Q: What does LAK give for CuAl2-type NiZr2?
A: The calculated E_g is 0.0 eV.
In the lab, it shows a band gap of 0 eV (a metal, no gap).

Task: estimate the DFT (PBEsol) result for NiAs-type palladium antimonide.
Answer: cell length a 4.084 Å, c 5.576 Å, calculated density 9.409 g/cm³, mean distance to the closest neighbouring atom 2.739 Å, shortest Pd–neighbor distance in the first coordination shell 2.739 Å and longest Pd bond length in the first coordination shell 2.788 Å
When PdSb (P63/mmc) is measured, a = 4.078, c = 5.591 Å (NiAs type) and the density is 9.41 g/cm³ (sudburyite, calculated from X-ray cell).

Q: What does CHGNet 0.3.0 (machine-learned potential) give for luzonite-type In3GaAs4 (space group P-43m)?
A: The cell volume per atom is 28 Å3/atom.

Task: estimate the DFT (PBE) result for orthorhombic CoMnSi (space group Pnma) (strained +3% in shear between [010] and [100]).
Answer: magnetic moment per atom 1.2 μB/atom

Q: What does DFT (LDA) give for BiMgCs (space group P4/nmm)?
A: The single-crystal elastic constant C13 is 13.32 GPa, the single-crystal elastic constant C33 is 33.04 GPa, the single-crystal elastic constant C44 is 6.63 GPa, the ν_H is 0.268, the longitudinal sound velocity v_l (polycrystalline) is 2.564 km s⁻¹ and the isotropic aggregate V_S is 1.443 km s⁻¹.

Q: What does MACE-MPA-0 (machine-learned potential) give for RbCsCl8 (space group Pc) (+1.5% biaxial strain in (100), no Poisson relaxation)?
A: The elastic strain energy is 0.735 meV per atom and the ⟨σ_∥⟩ (tension positive) is 0.212 GPa.

Task: estimate the MACE-MPA-0+D3(BJ) (machine-learned potential) result for 3C-aluminum nitride (+2% biaxial strain in (111), no Poisson relaxation) (remark: without LO-TO splitting).
Answer: highest-frequency Γ mode without LO–TO splitting 608 cm⁻¹
Experimentally, AlN (F-43m) has a highest zone-centre phonon of 646 cm⁻¹ (film, infrared spectroscopic ellipsometry).

Task: estimate the hybrid DFT (HSE06) result for GaInAs2 (space group P3m1) (fixed InGaP2 cell).
Answer: calculated smallest valence-to-conduction band gap at the same k-point 0.871 eV
When unstrained Ga0.5In0.5As (alloy, F-43m) is measured, the band gap is 0.81 eV.